First-principles data

ordered Ga0.75Al0.25N in Amm2, +3% uniaxial strain along [001] by DFT (r2SCAN) → calculated direct gap E_g,dir 2.522 eV; vs measured: Ga0.75Al0.25N (alloy, P63mc): band gap = 3.95 eV (film, 106 nm, 300 K, spectroscopic ellipsometry)
KAlSeTe in I212121, +3.6% uniaxial strain along [010], other dimensions held by DD-r2SCANH → calculated direct gap E_g,dir 3.987 eV
Hg2Mg4SeTe5 in P3m1 by GW (G0W0@r2SCAN) → calculated direct gap E_g,dir 0.799 eV
In2AlN3 (indium aluminum nitride) in P3m1, -1.5% uniaxial strain along [0001] by AM05 → calculated direct gap E_g,dir 0.451 eV
Cd2SnO4 (dicadmium stannate) in C2/m by hybrid DFT (HSE06) → calculated direct gap E_g,dir 2.014 eV
Na3InI2Cl4 in P-1, +3% biaxial strain in the (001) plane by DFT (r2SCAN) → calculated direct gap E_g,dir 2.511 eV
Cu2HOCl in P4mm by PBE0 → calculated direct gap E_g,dir 3.161 eV
CsLiSnBr4Cl2 in C2, -3% biaxial strain in the (001) plane by rSCAN → calculated direct gap E_g,dir 2.753 eV
ScSbO3 in R3m, on the lattice of InSbO3 by hybrid DFT (HSE06) → calculated direct gap E_g,dir 4.872 eV
Pb6CdSTe6 in R3m, +1.5% biaxial strain in the (0001) plane, other dimensions held by DFT (r2SCAN) → calculated direct gap E_g,dir 0.953 eV
low-cristobalite AlPO4 in C2221 by OFR2 → calculated direct gap E_g,dir 5.597 eV
LuAlO3 (lutetium orthoaluminate) in Pmc21 by hybrid DFT (HSE06) → calculated direct gap E_g,dir 5.983 eV
KNa4CuO2Se in P4/mmm by SCAN → calculated direct gap E_g,dir 2.033 eV
CsCaIrH6 (cesium calcium iridium hydride) in F-43m by DD-r2SCANH → calculated direct gap E_g,dir 5.450 eV
YSeF (yttrium selenide fluoride) in P63/mmc by DD-r2SCANH → calculated direct gap E_g,dir 3.127 eV
CdInAlSe3Te in P1 by HISS → calculated direct gap E_g,dir 2.461 eV